Comparing methods with experiment: lattice constant c

Li2VF6 (P42/mnm): measured: 8.966 Å (powder X-ray diffraction) | calculated: r²SCAN 8.915 Å; PBEsol 8.911 Å; PBE+U 9.115 Å
CaMo6S8 (R-3): measured: 11.29 Å (rhombohedral, hexagonal axes) | calculated: r²SCAN 11.37 Å; PBEsol 11.29 Å
Al6C3N2 (R-3m): measured: 40.03 Å (X-ray diffraction) | calculated: PBE 40.52 Å; PBEsol 40.32 Å; r²SCAN 40.25 Å
EuRhAl4Si2 (P4/mmm): measured: 8.289 Å (295 K, diffraction) | calculated: PBEsol 8.198 Å
YCo12B6 (R-3m): measured: 7.435 Å (SrNi12B6 type, 298 K); 7.434 Å (SrNi12B6 type, 298 K) | calculated: PBE 7.398 Å
RuBr3 (P63/mcm): measured: 5.859 Å (293 K, diffraction) | calculated: r2SCAN+rVV10 5.812 Å; r2SCAN+D3(BJ) 5.811 Å; PBE+D3(BJ) 5.833 Å
Sr3CdPtO6 (R-3c): measured: 11.594 Å (293 K, diffraction) | calculated: PBE 11.85 Å; PBEsol 11.68 Å
NaMnBi (P4/nmm): measured: 7.743 Å (neutron powder diffraction); 7.672 Å (powder, 16 K, neutron diffraction) | calculated: PBEsol 7.313 Å; r²SCAN 7.635 Å
GdZrSb (I4/mmm): measured: 16.455 Å (powder X-ray diffraction) | calculated: PBEsol 16.63 Å
Ca2ZnSi2O7 (P-421m): measured: 4.99 Å (hardystonite); 5 Å (hardystonite, X-ray diffraction) | calculated: PBEsol 4.982 Å; PBE0 5.009 Å; HSE06+D3 4.956 Å
LaCu2Si2 (I4/mmm): measured: 9.932 Å (ThCr2Si2 type, powder, 300 K, X-ray diffraction) | calculated: r²SCAN 9.875 Å; PBE 9.946 Å; PBEsol 9.838 Å
ScV2Ga4 (I4/mmm): measured: 5.216 Å (experimental value quoted from Grin et al.) | calculated: r²SCAN 5.15 Å
FeBr3 (R-3): measured: 18.4 Å (α-TiCl3 type, X-ray diffraction); 18.375 Å (single crystal, single-crystal X-ray diffraction) | calculated: rev-vdW-DF2 17.79 Å; r2SCAN+rVV10 18.25 Å; rVV10 17.86 Å
GeSe2 (I-42d): measured: 9.691 Å (powder X-ray diffraction) | calculated: HSE06 9.521 Å; PBE 9.648 Å; r²SCAN 9.535 Å
Cr2GeC MAX phase: measured: 12.08 Å (MAX phase); 12.107 Å (295 K, powder XRD); 12.122 Å (Cr2AlC type); 12.101 Å (powder, X-ray diffraction) | calculated: LDA 11.77 Å; PBEsol 11.88 Å; r²SCAN 12.04 Å
β-InSe: measured: 16.62 Å (powder, X-ray diffraction); 16.64 Å | calculated: rev-vdW-DF2 17.01 Å; HSE06+D3 17.24 Å; r2SCAN+D3(BJ) 16.96 Å